Calculated properties

Within GGA-PBEsol, GaBr2I in P6_3/mmc, no. 194 (-0.5% biaxial strain in the (11-20) plane) is found to have an energy relative to the unstrained cell of 0.079 meV/atom and a mean in-plane stress, positive in tension of -0.061 GPa. AgCu2 in Immm was studied in MS1, where its energy of formation equals 0.1 eV per atom. Sc2S2Se in Immm, no. 71 was studied in r²SCAN, where its lattice constant a equals 3.767 Å, its lattice constant b equals 5.120 Å, its lattice constant c equals 11.86 Å, its density equals 3.382 g/cm³ and its mean distance to the nearest neighbour equals 2.594 Å. YTaB4 in P6/mmm, no. 191 was studied in r²SCAN, where its resistivity times mean free path, ρλ (along c) equals 27.74 10⁻¹⁶ Ω m². Within HSE, La2LuAlS6 in R3, no. 146 is found to have an energy of formation of -2.0 eV per atom. Pt2PdGa in Fmmm, no. 69 was studied in MACE-MPA-0 (machine-learned potential), where its elastic Debye temperature equals 238.0 K. Within GGA-PBEsol, ordered HgS0.375Se0.125Te0.5 in P3m1, no. 156 is found to have a bulk modulus of 47 GPa. Within rVV10, SbAsTe2Se in Cm, no. 8 is found to have a highest zone-centre vibration of the computed cell of 204.8 cm⁻¹ and an energy of mixing from SbAsTe3 and SbAsSe3 in the C2/m structure of -1.705 meV/atom. B2NP in P-4m2, no. 115 (at 2 GPa) was studied in r²SCAN (remark: without LO-TO splitting), where its top optical phonon equals 928 cm⁻¹. cubic calcium metasilicate perovskite in Pm-3m, no. 221 (+3% biaxial strain in the (110) plane) was studied in CHGNet 0.3.0+D3(BJ) (machine-learned potential), where its energy relative to the unstrained cell equals 22.67 meV/atom and its mean in-plane stress, positive in tension equals 12.64 GPa. Ti3Sn in Cmcm was studied in GGA-PBEsol, where its volume equals 17 Å³ per atom. Pt3In in Cmmm was studied in r²SCAN, where its resistivity at 300 K equals 13 μΩ cm. Fe2Co in P-3m1 (+3% biaxial strain in the (0001) plane, other dimensions held) was studied in LDA, where its net moment equals 2.3 μB per atom. Within LDA, InB3P2As2 in P3m1, no. 156 is found to have a density of states within about 0.2 eV of the Fermi level of 0.165 states/eV per atom. Within MACE-MPA-0+D3(BJ) (machine-learned potential), Al3GaGeAs2Se in Cm, no. 8 is found to have a shear modulus (Hill average) of 29.91 GPa, a Young's modulus (Hill average) of 79.20 GPa, a highest zone-centre vibration of the computed cell of 355.3 cm⁻¹, an energy of mixing from Ga4GeAs2Se and Al4GeAs2Se in the I-42m structure of -2.832 meV/atom, a Poisson's ratio (Hill average) of 0.324 and a longitudinal speed of sound in a polycrystal of 5.315 km/s. ordered Hf0.5Zr0.5SnS4 in I-4m2, no. 119 was studied in MACE-MPA-0 (machine-learned potential) (remark: doubtful: the cell is unstable against strain in DFT), where its bulk modulus equals 76 GPa. Within GGA-PBEsol, LaPdGaSi in R3m, no. 160 is found to have an elastic constant C13 of 62.84 GPa, an elastic constant C33 of 122.9 GPa, an elastic constant C44 of 60.08 GPa, a Drude plasma energy (mean over directions) of 4.117 eV, a Drude plasma energy (in the basal plane) of 4.482 eV and a Drude plasma energy (along c) of 3.269 eV. ordered In0.2Ga0.8Sb in R3m, no. 160 (at 4.5 GPa) was studied in r²SCAN, where its change in volume equals -7.200 %. Within GGA-PBEsol, PdLiIn2 in Fm-3m, no. 225 is found to have a volume of 17 Å³ per atom. rhombohedral lanthanum aluminate in R-3c, no. 167 was studied in M06-SX, where its calculated band gap equals 5.8 eV. In experiments on it, the band gap is 5.6 eV (perovskite). Within GGA-PBEsol, Cr4N in Cmmm, no. 65 (at 2.5 GPa) is found to have a density of states within about 0.2 eV of the Fermi level of 1.044 states/eV per atom. Within PET-OMat-S (machine-learned potential), Tl3VSe4 in I-43m, no. 217 is found to have a volume of 31 Å³ per atom. Within GGA-PBEsol, BaSbAuTe3 in P2_1/m, no. 11 is found to have an energy of formation of -0.6 eV per atom. ordered Cs2Si0.5Ge0.5S3 in Cm, no. 8 was studied in PET-MAD-S 1.6+D3(BJ) (machine-learned potential), where its volume equals 33 Å³ per atom. Within r²SCAN50, BaP3 in C2/m, no. 12 (+2% biaxial strain in the (100) plane) is found to have a calculated smallest direct gap of 3.379 eV. MoTaCN in P31m, no. 157 was studied in PET-OMat-S (machine-learned potential), where its energy of formation equals -0.5 eV per atom. Within r²SCAN, AgBiSTe in R3m is found to have a lowest optical phonon at the zone centre (negative if imaginary) of 54.87 cm⁻¹. tetragonal perovskite barium metaplumbate (-1% biaxial strain in the (100) plane) was studied in PBE0, where its volume equals 15 Å³ per atom. Measurements on unstrained BaPbO3 (C2/m) find a volume of 15.47 Å³/atom (diffraction). Within MACE-MPA-0 (machine-learned potential), In5NAs4 in Imm2 is found to have a volume of 26 Å³ per atom. Within HSE, SiC3O8 in C2, no. 5 is found to have a calculated band gap of 9.0 eV. Within r²SCAN, Ga6N2P2SbAs in P1, no. 1 is found to have a density of 5.312 g/cm³, a mean distance to the nearest neighbour of 2.134 Å, a lattice constant a of 6.427 Å, a lattice constant b of 6.430 Å, a lattice constant c of 6.482 Å and a mean distance from the Ga site to its first shell of neighbours of 2.042 Å. BeAg2GeS4 in I-4 (+1.12% shear strain between [110] and [001]) was studied in HSE, where its calculated band gap equals 2.7 eV.